First-principles data

r2SCAN+U gives orthorhombic BaCoF4 in Cmc21, no. 36 a spin moment of Co of 2.61 μB. Experimentally, BaCoF4 (Cmc21) has an ordered moment of 3.4 μB (for Co, 4.7 K). revPBE predicts that FeSi-type CoSi has a spin moment of Co of 0.00 μB. revPBE+D3 predicts that cubic perovskite CoF3Rb has a spin moment of Co of 2.53 μB. Experiment gives CoF3Rb (phase not stated) an ordered moment of 3 μB (for Co, 4.2 K). PBE0 predicts that stannite-type CoCu2S4Sn has a spin moment of Co of 2.51 μB. HSE06+D3 predicts that CoPS3 in C2/m (remark: D3 may have made this false) has a spin moment of Co of 2.58 μB. In the lab, CoPS3 (C2/m) shows an ordered moment of 3.4 μB (monoclinic layered van der Waals, for Co, neutron diffraction). OFR2 gives CoS2 in Pa-3 a spin moment of Co of 0.94 μB. In experiments on it, the ordered moment is 0.9 μB (pyrite type, for Co, neutron diffraction and NMR). HSE predicts that hexagonal Al5Co2 in P63/mmc, no. 194 has a spin moment of Co of 0.00 μB. HSE06+D3 gives CoCr2O4 spinel (remark: D3 may have made this false) a spin moment of Co of 2.49 μB and a spin moment of Cr of 2.45 μB. revPBE+D3 predicts that brownmillerite-type Co2O5Sr2 in Ima2, no. 46 has a spin moment of Co of 2.46 μB and a spin moment of O of 0.34 μB. As measured, Co2O5Sr2 (Ima2) has an ordered moment of 3.12 μB (for Co, give or take 0.13, the larger of two, on the octahedral site, at 10 K, by neutron diffraction, on a powder). PBE+D3 gives orthorhombic CoNb2O6 in Pbcn, no. 60 (remark: D3 may have made this false) a spin moment of Co of 2.44 μB. r²SCAN gives shandite Co3S2Sn2 a spin moment of Co of 0.44 μB. Experiment gives Co3S2Sn2 (R-3m) an ordered moment of 0.3 μB (rhombohedral shandite, for Co, earlier transport measurements as cited). r2SCAN+D4 gives cubic Co2FeGa in Fm-3m, no. 225 a spin moment of Co of 1.31 μB and a spin moment of Fe of 2.94 μB. revPBE+D3 gives cubic Co3O4 (remark: D3 may have made this false) a spin moment of Co of 2.13 μB. Experimentally, it has an ordered moment of 3.25 μB (for Co, 4.2 K, Co2+ site). r2SCAN+D3 predicts that tetragonal CoGa3 in P42/mnm, no. 136 has a spin moment of Co of 0.00 μB. vdW-DF2 gives Heusler Co2SiTi a spin moment of Co of 1.03 μB and a spin moment of Ti of 0.01 μB. r2SCAN+rVV10 predicts that CoBr2 in P-3m1 has a spin moment of Co of 2.58 μB. Experiment gives it an ordered moment of 2.8 μB (for Co, neutron diffraction). revPBE gives tetragonal CoGe3La in I4mm, no. 107 a spin moment of Co of 0.00 μB. OFR2 predicts that hcp Co in P63/mmc, no. 194 has a spin moment of Co of 1.72 μB. Measurements on Co (P63/mmc) find an ordered moment of 1.71 μB (powder, for Co). vdW-DF2 predicts that ilmenite-type CoO3Ti has a spin moment of Co of 2.44 μB. As measured, CoO3Ti (R-3) has an ordered moment of 3.08 μB (ilmenite, for Co, 1.5 K, neutron powder diffraction). LAK predicts that CdCl2-type Cl2Co has a spin moment of Co of 2.65 μB. When Cl2Co (R-3m) is measured, the ordered moment is 3.15 μB (for Co, 4.2 K). RPBE gives Co2Si in Pnma a spin moment of Co of 0.61 μB. BLYP predicts that full-Heusler Co2SnTi has a spin moment of Co of 1.07 μB and a spin moment of Ti of 0.05 μB. As measured, Co2SnTi (Fm-3m) has an ordered moment of 1.03 μB (for Co, Moment per Co). rVV10 gives LuCoC2 in Amm2 a spin moment of Co of 0.00 μB. PBE+D3 gives Co2VGa in Fm-3m a spin moment of Co of 0.92 μB and a spin moment of V of 0.22 μB.